DFT results

Calculations on Ge2In2STe4 [Cm] with PET-OMAD-S (machine-learned potential) (remark: without LO-TO splitting) yield a top optical phonon of 231 cm-1.

With PET-MAD-S 1.6+D3(BJ) (machine-learned potential), we obtain for Br4 C1 Ca4 [I4/mmm] (remark: without LO-TO splitting) a top optical phonon of 372 cm-1.

With DFT-PBE, we obtain for N5 Ti3 Zr2 [I4/mmm] (ε_biax = +1.5% in the (001) plane) a theoretical band gap of 0.00 eV.

With DFT-PBEsol, we obtain for La1 Na1 O6 Ti2 [P4/mmm] (uniaxial strain ε = -2.4% along [010]) a mean transverse strain of 0.682 %.

With DFT-PBE, we obtain for Na4 Pt1 Ru1 Sb4 [C2/m] an energy of formation of -0.25 eV/atom.

With DFT-r2SCAN, we obtain for SiO2 [P6222] (+2.4% biaxial strain in the (10-10) plane, other dimensions held) (remark: doubtful) a hole mass (harmonic mean over directions) of 2.749 m_e and an energy relative to the unstrained cell of 15.16 meV/atom.

With DFT-PBE, we obtain for Ni2 Pd1 Pt1 Si4 [Pm] a volume of 13.7 Å³/atom.

In the lab, BiCrO3 (C2/c) shows a volume of 11.78 Å³/atom (7 K, diffraction). Calculations on BiCrO3 [R32] with PET-OMat-S (machine-learned potential) yield a volume of 13.5 Å³/atom.

Calculations on In3AlP2N2 [Imm2] with PET-MAD-S 1.6 (machine-learned potential) yield an energy relative to the Amm2 order of -6.986 meV/atom.

Calculations on Nb2 S1 Se3 [P-6m2] with GFN1-xTB (tight binding) yield a lowest optical phonon at the zone centre (negative if imaginary) of -39.94 cm⁻¹.

Calculations on Li6CuZn [P-6m2] with DFT-r2SCAN yield a density of states within about 0.2 eV of the Fermi level of 0.372 states/eV per atom.

With optB88-vdW, we obtain for B4 Fe3 Ni1 [Pm] (ε_biax = +1.6% in the (010) plane) a density of states within about 0.2 eV of the Fermi level of 0.580 states/eV per atom, a spin polarisation near the Fermi level of -57.77 % and a largest spin moment on one atom of 1.053 μB.

With DFT-PBE, we obtain for Al4 Ga1 P5 [I-4m2] (ε_biax = -0.5% in the (001) plane) a lowest optical phonon at the zone centre (negative if imaginary) of 85.97 cm⁻¹, a mean electronic relative permittivity of 8.595 and a long-wavelength refractive index (mean over directions) of 2.932.

Calculations on Fe1 S3 Y1 [Pm-3m] with DFT-r2SCAN yield a net moment of 0.61 μB/atom.

Calculations on Ru1 Ta2 W1 [P4/mmm] (uniaxially strained by +3% along [110], zero transverse strain) with PET-OMat-S (machine-learned potential) yield an energy relative to the unstrained cell of 16.79 meV/atom and a uniaxial stress, positive in tension of 10.55 GPa.

Calculations on Ge5 Se7 Sn3 Te1 [Pm] with rev-vdW-DF2 yield a shortest distance from Se to its first shell of neighbours of 2.554 Å and a longest distance from Se to its first shell of neighbours of 2.824 Å.

Calculations on O4 Ta1 V1 [Pmn21] with DFT (LDA) yield a density of states within about 0.4 eV of the Fermi level of 0.416 states/eV per atom, a spin polarisation near the Fermi level of 63.47 % and a largest spin moment on one atom of 1.683 μB.

Calculations on C1 Ge3 Pb1 Si3 [Pmm2] (ε_biax = +2% in the (100) plane) with PET-OMAD-S (machine-learned potential) yield an energy relative to the unstrained cell of 5.024 meV/atom and a mean in-plane stress, positive in tension of 1.999 GPa.

With DFT-PBE, we obtain for F6 K2 Pt1 [P-3m1] (remark: without LO-TO splitting) a top optical phonon of 557 cm-1.

Calculations on Al3 Cu4 [C2/m] with DFT-PBEsol yield a volume of 12.8 Å³/atom.

In the lab, Te1 Zn1 (F-43m) shows an electron mass of 0.12 m_e (average weighted mass). Calculations on Te1 Zn1 [P6222] with DFT-PBEsol yield a mean electron mass of 0.05 m_e.

Calculations on NaV2O5 [Pmmn] (at 12 GPa) with DFT-r2SCAN yield a largest spin moment on one atom of 0.569 μB.

In experiments on HfO2 (monoclinic, P21/c), the highest zone-centre phonon is 774 cm⁻¹ (highest Raman-active mode, Raman spectroscopy). Calculations on cubic HfO2 [Fm-3m] with DFT-PBE (remark: without LO-TO splitting) yield a top optical phonon of 572 cm-1.

When Si0.5Ge0.5 (alloy, amorphous) is measured, the optical gap is 1.45 eV (film, hydrogenated a-Si,Ge:H, about 50 at.% Ge, glow discharge, Tauc plot). With GFN1-xTB (tight binding), we obtain for Ge1 Si1 [Cm] a theoretical band gap of 0.21 eV.